Computed values

DFT-PBEsol predicts that monoclinic Ag2 Mg1 Se2 Sn1 Te2 in C2 (remark: doubtful: the gap is so narrow that the bands may be crossed or inverted) has a theoretical direct band gap of 0.078 eV.

vdW-DF-C09 predicts that trigonal Bi3 Sb2 Sc1 Se9 in P3m1 has a theoretical direct band gap of 0.379 eV.

rev-vdW-DF2 gives monoclinic Pt1 S2 Se2 Ti1 in Pm (remark: doubtful: the gap is so narrow that the bands may be crossed or inverted) a theoretical direct band gap of 0.274 eV.

hybrid DFT (HSE06) predicts that monoclinic ordered Rb0.5K0.5Cu2Cl2I in Pm (+3% biaxial strain in the (100) plane) has a theoretical direct band gap of 3.426 eV, a strain energy of 1.125 meV per atom and an average in-plane normal stress (+ tensile, − compressive) of 0.263 GPa.

DFT-PBEsol gives rhombohedral Ag3 As1 K3 Sb1 in R3m a theoretical direct band gap of 1.095 eV.

DSH+SOC predicts that monoclinic Ca1 Cs2 S4 Zn2 in C2/m has a theoretical direct band gap of 4.496 eV.

r²SCAN+D3(BJ) predicts that orthorhombic C6H2Br2N2O in P212121 has a theoretical direct band gap of 2.133 eV.

DD-r²SCANH gives orthorhombic CH4N2Se in P21212 (at 3 GPa) a theoretical direct band gap of 5.003 eV.

hybrid DFT (HSE06) gives monoclinic Ba4 Br5 Sb1 in C2/m a theoretical direct band gap of 2.354 eV and a direction-averaged hole mass mh (harmonic mean) of 1.495 m0.

mBJ predicts that monoclinic ordered CdS0.75Te0.125Se0.125 in Pm (on the lattice of Hg8S6TeSe) has a theoretical direct band gap of 2.222 eV.

HSE12 gives Ag2ZnSnSe3Te in Cm a theoretical direct band gap of 0.911 eV.

HSE12s gives GaSc3N4 in Imm2 a theoretical direct band gap of 2.504 eV.

BEEF-vdW predicts that monoclinic Mn1 O4 Ti1 in P21/c has a theoretical direct band gap of 0.809 eV.

evGW0@PBEsol gives trigonal Al3 B3 N3 P2 Sb1 in P31m (+0.75% biaxial strain in the (0001) plane) a theoretical direct band gap of 1.376 eV and a median optical transition energy of 6.477 eV.

evGW0@r²SCAN gives C10H10Fe in P21/c (at 3 GPa) a theoretical direct band gap of 4.984 eV.

DFT-PBEsol gives tetragonal Ba2 Ga1 Nb1 O6 in P4/mmm (-2.4% uniaxial strain along [100], other dimensions held) a theoretical direct band gap of 1.129 eV.

M06-2X gives cubic F4 Pb1 in I-43m a theoretical direct band gap of 6.519 eV.

DFT (r2SCAN) predicts that Ga2Al3AsSb4 in Cm has a theoretical direct band gap of 0.768 eV.

DFT (LDA) gives monoclinic Ca5 P8 in C2/m (+2% biaxial strain in the (001) plane, other dimensions held) a theoretical direct band gap of 1.130 eV.

r²SCAN+D4 predicts that triclinic C5H4P2O3Se2 in P-1 has a theoretical direct band gap of 1.787 eV.

r²SCAN+D3(BJ) predicts that monoclinic Br3 Se1 in Cm (on the lattice of TeBr3) has a theoretical direct band gap of 1.475 eV.

hybrid DFT (HSE06) predicts that pyrite-type PtO2 has a theoretical direct band gap of 1.531 eV and a direction-averaged hole mass mh (harmonic mean) of 2.035 m0.

hybrid DFT (HSE06) gives Sc2O3 in C2/m a theoretical direct band gap of 5.676 eV. In the lab, Sc2O3 (Ia-3) shows a band gap of 6.0 eV (approximate).

sX-LDA gives tetragonal Cl4 I2 Rb2 Te1 in I4/m a theoretical direct band gap of 2.510 eV.

HSE03 gives pyrite-type MgSe2 in Pa-3 a theoretical direct band gap of 2.629 eV.

B1WC gives trigonal ordered Ga0.875Al0.125Te0.375Se0.625 in P3m1 (at 8 GPa) a theoretical direct band gap of 1.552 eV.

DD-PBE0 gives cubic Na1 Nb1 O6 Sr1 Ti1 in F-43m a theoretical direct band gap of 3.104 eV.

DFT-PBEsol gives SbVO4 in I41/a a theoretical direct band gap of 1.274 eV.

SCAN+rVV10 gives tetragonal N4 Rb2 Ti1 W1 in I-4 (+2% biaxial strain in the (001) plane) a theoretical direct band gap of 2.079 eV.

DFT (LDA) gives tetragonal Ag1 Ga2 P1 Se2 in I-4m2 (remark: doubtful: the gap is so narrow that the bands may be crossed or inverted) a theoretical direct band gap of 0.130 eV.

MS0 predicts that SrAg2SnS4 in I222 (-2.4% uniaxial strain along [010]) has a theoretical direct band gap of 1.115 eV.

DFT (LDA) gives orthorhombic Ge1 Hg1 Se4 Sr1 in Ama2 a theoretical direct band gap of 1.128 eV. When Ge1 Hg1 Se4 Sr1 (Ama2) is measured, the optical gap is 2.42 eV (at an unstated temperature).